Computed values

Calculations on TiSSe (R3m, rhombohedral) with PBE+D3(BJ) yield a mean atomic volume of 19.4 Å³/atom.

Calculations on A7 elemental antimony (-0.5% isotropic strain within the (0001) plane) with revPBE+D3(BJ) yield a mean atomic volume of 28.8 Å³/atom. In experiments on unstrained Sb (R-3m), the volume is 30.14 Å³/atom (diffraction).